| Crystal | Space group | System | Method | Remark | Result | observed |
|---|---|---|---|---|---|---|
| Ga2Mg3Si3N8 | P-4, #81 | Ni_Ga center (site 1 of 2), site fraction 1/4 | MACE-MPA-0+D3(BJ) (machine-learned potential) | - | substitutional energy 3.62 eV | - |
| MoVAs4 | Cm, #8 | - | DFT (PBEsol) | - | E_form -0.39 eV per atom | - |
| AgMg2BaSi | I4mm, #107 | - | DFT (r2SCAN) | - | density of states N(E) averaged over approximately E_F ± 0.2 eV 0.419 states/eV per atom | - |
| Ni7Ir3 | C2/m, #12 | neutral H_i center, 30-atom host supercell, Ir-rich regime | MACE-MPA-0 (machine-learned potential) | - | E_f 0.15 eV | - |
| La3GaAl4O12 | Cm | - | DFT (PBEsol) | - | average high-frequency dielectric constant 3.764; n_∞ (orientational average) 1.940 | - |
| SnKFBr2 | P2_1/m, #11 | ultrathin sheet, number of layers: 2 | SCAN | - | ionization potential 6.15 eV | - |
| HoOH | F-43m, #216 | - | MACE-MPA-0 (machine-learned potential) | - | K_0 139 GPa | - |
| CoHf3Ge2 | Pnma, #62 | - | PET-OMat-S (machine-learned potential) | - | K_0 140 GPa | - |
| L21 InAu2Dy | - | - | HISS | - | density of states N(E) averaged over approximately E_F ± 0.2 eV 1.874 states/eV per atom; degree of spin polarisation around E_F -84.68 %; highest spin moment of any atom 5.011 μ_B | - |
| Cu2Ca3O5 | Immm, #71 | F_O center (site 3 of 3), 20% F substitution | DFT (LDA) | - | density of states N(E) averaged over approximately E_F ± 0.4 eV 0.156 states/eV per atom | - |
| RuNb8 | I4/mmm, #139 | - | PET-OMat-S (machine-learned potential) | - | E_form -0.11 eV per atom | - |
| Sr2Fe3O3Se2 | Pbam | - | MS1 | - | density of states N(E) averaged over approximately E_F ± 0.4 eV 0.218 states/eV per atom; degree of spin polarisation around E_F -20.09 %; highest spin moment of any atom 3.474 μ_B | ordered moment 3.3 μB (for Fe, 2 K, neutron powder diffraction) |
| PdBaSi3 | I4mm, #107 | (100) surface plane, 4.4 Å thick film | MS-PBEl | - | density of states N(E) averaged over approximately E_F ± 0.2 eV 0.504 states/eV per atom | - |
| ZnPt3Sr2Ge4 | C222, #21 | In_Ge center (site 3 of 3), site fraction 1/12 | hybrid DFT (HSE06) | doubtful: it includes the strain energy of another functional's geometry | substitutional energy 0.08 eV | - |
| α-PbO2-type SnO2 | Pbcn, #60 | Lu_Sn center, site fraction 1/8 | r2SCAN+rVV10 | - | substitutional energy -2.52 eV | - |
| Cu2Au4Sr3 | C2/m, #12 | neutral V_Cu center, 27-atom simulation cell | DFT (LDA) | - | density of states N(E) averaged over approximately E_F ± 0.4 eV 0.383 states/eV per atom | - |